When Ti3Co3GeSi2 (P-62m) is calculated with PBE, the formation energy is -0.7 eV per atom.
We ran LDA on rhombohedral MgBi$_{2}$SnO$_{6}$ (magnesium bismuth tin oxide) (R3) and found that its formation energy is -2.0 eV per atom.
We ran SevenNet-l3i5 (machine-learned potential) on Cs2Zn3N2O (P6/mmm) and found that its formation energy is 0.0 eV per atom.
When tetragonal PbSi$_{4}$ (lead silicide) (I$\bar{4}$m2) is calculated with PBE, the formation energy is 0.3 eV per atom.
When hexagonal Co$_{3}$Hf$_{3}$GeSi$_{2}$ (P$\bar{6}$2m) is calculated with PBEsol (remark: doubtful: it includes the strain energy of another functional's geometry), the formation energy is -0.8 eV per atom.
When rhombohedral HfTa$_{2}$MoC$_{4}$ (hafnium tantalum molybdenum carbide) (R3m) is calculated with PBEsol, the formation energy is -0.6 eV per atom.
When monoclinic ordered MoSe$_{1.25}$S$_{0.75}$ (Cm) is calculated with PET-OMat-S (machine-learned potential) (remark: doubtful: it includes the strain energy of another functional's geometry), the formation energy is -0.7 eV per atom.
When rhombohedral LiBiSe$_{2}$ (lithium bismuth selenide) (R3m) is calculated with PBE (remark: doubtful: it includes the strain energy of another functional's geometry), the formation energy is -0.6 eV per atom.
We ran rVV10 on Hf3TiN4 (Imm2) (remark: doubtful: it includes the strain energy of another functional's geometry) and found that its formation energy is -1.7 eV per atom.
We ran PET-OMat-S (machine-learned potential) on trigonal SnTiSe$_{4}$ (tin titanium selenide) (P$\bar{3}$m1) (remark: doubtful: it includes the strain energy of another functional's geometry) and found that its formation energy is -0.7 eV per atom.
We ran rev-vdW-DF2 on hexagonal NbSbI (P$\bar{6}$m2) and found that its formation energy is -0.2 eV per atom.
When monoclinic GaIn$_{2}$As$_{2}$Sb (Cm) is calculated with r²SCAN, the formation energy is -0.3 eV per atom.
We ran RPBE on orthorhombic ordered Co$_{2}$Hf$_{0.5}$Zr$_{0.5}$Si$_{2}$ (Cmmm) and found that its formation energy is -0.7 eV per atom.
When monoclinic ordered SnS$_{1.25}$Se$_{0.75}$ (Pm) is calculated with PBE+D3(BJ), the formation energy is -0.5 eV per atom.
We ran r²SCAN on tetragonal Ag2TiMoO6 (P4/mmm) and found that its formation energy is -1.8 eV per atom.
When tetragonal Ge$_{3}$ZrPtS$_{7}$ (I4mm) is calculated with PBE (remark: doubtful: it includes the strain energy of another functional's geometry), the formation energy is -0.3 eV per atom.
We ran LDA on tetragonal MgGeO$_{2}$ (P4/nmm) and found that its formation energy is -1.8 eV per atom.
When trigonal ordered In$_{0.5}$Ga$_{0.5}$S$_{0.5}$Se$_{0.5}$ (P3m1) is calculated with PBE+D4, the formation energy is -0.6 eV per atom.
When tetragonal ordered PbS$_{0.25}$Se$_{0.75}$ (I4/mmm) is calculated with SCAN (remark: doubtful: it includes the strain energy of another functional's geometry), the formation energy is -0.6 eV per atom.
When trigonal ordered GaAs$_{0.5}$Sb$_{0.5}$ (P3m1) is calculated with r²SCAN, the formation energy is -0.3 eV per atom.
When CaMnBO4 (Ccc2) is calculated with PBE+U, the formation energy is -2.7 eV per atom.
We ran PET-MAD-S 1.6 (machine-learned potential) on Lu4In4AlGaN10 (Pm) and found that its formation energy is -0.9 eV per atom.
We ran MACE-MPA-0 (machine-learned potential) on WSiC2 (I-42d) and found that its formation energy is 0.3 eV per atom.
When tetragonal ordered KBr$_{0.5}$Cl$_{0.5}$ (P4/mmm) is calculated with PBEsol, the formation energy is -1.9 eV per atom.
We ran rSCAN on rhombohedral La$_{5}$AlO$_{9}$ (lanthanum aluminum oxide) (R3) (remark: doubtful: it includes the strain energy of another functional's geometry) and found that its formation energy is -3.6 eV per atom.
When rhombohedral CdTiO$_{3}$ (cadmium titanium oxide) (R3c) is calculated with r²SCAN (remark: doubtful: it includes the strain energy of another functional's geometry), the formation energy is -2.5 eV per atom. When CdTiO3 (R-3) is measured, the formation enthalpy is -1231 kJ/mol, or -2.551 eV/atom (298 K, Barin's thermochemical tables).
We ran LDA on tetragonal MoNbCo$_{6}$ intermetallic (P4/mmm) (remark: doubtful) and found that its formation energy is -0.2 eV per atom.
When tetragonal ordered MnGa$_{0.5}$Al$_{0.5}$Ge (P4mm) is calculated with PBE (remark: doubtful: it includes the strain energy of another functional's geometry), the formation energy is -0.1 eV per atom.
When tetragonal LaGe$_{2}$TaO$_{8}$ (I$\bar{4}$m2) is calculated with PBE, the formation energy is -2.3 eV per atom.
We ran LDA on orthorhombic PbSe (lead selenide) (Cmcm) and found that its formation energy is -0.5 eV per atom. In experiments on PbSe (NaCl type, Fm-3m), the formation enthalpy is -23.8 kcal/mol (298 K).
When Ba2LaNbO6 (Fm-3m) is calculated with PBE, the formation energy is -3.0 eV per atom.
We ran vdW-DF2 on hexagonal NbSeTe (P$\bar{6}$m2) and found that its formation energy is -0.5 eV per atom.